formula  symmetry  case  method  result  measured
AgSnCu₂  P6̄m2, no. 187  -  GGA-PBE  ΔHf 0.17 eV atom⁻¹  -
AlGaO₃  Cm, no. 8  biaxial ε∥ = -2%, (100) plane  GGA-PBE  computed lowest direct band-gap energy E_dir 3.213 eV  AlGaO3 (alloy, R-3c): band gap = 6.45 eV (film, XPS energy-loss onset)
CuPd₃  Cmmm, no. 65  biaxial ε∥ = +1.6%, (001) plane  GGA-PBEsol  mean atomic volume 14.2 Å^3/atom  -
Rh₃Cr  Pm3̄m, no. 221  -  MACE-MPA-0 (machine-learned potential)  frequency of the lowest Γ-point optical mode (negative values denote imaginary frequencies) 159.8 cm-1  -
Cu₄Ni  R3̄m, no. 166  +1.2% [11̄00]/[0001] shear strain  MACE-MPA-0 (machine-learned potential)  strain-induced change in total energy 0.234 meV per atom; shear stress 0.528 GPa  -
AlGa₂As₂Sb  Cm, no. 8  +2.25% [001]/[010] shear strain  GGA-PBE  strain-induced change in total energy 1.316 meV per atom; shear stress 0.728 GPa  -
InTeI  -  sheet, +1.5% uniaxial strain along a shortest lattice vector  RPBE  electron affinity (EA) 4.16 eV  -
gray selenium (Se)  -  -  r2SCAN+rVV10  computed lowest direct band-gap energy E_dir 1.228 eV  smallest direct gap = 1.95 eV (at an unstated temperature)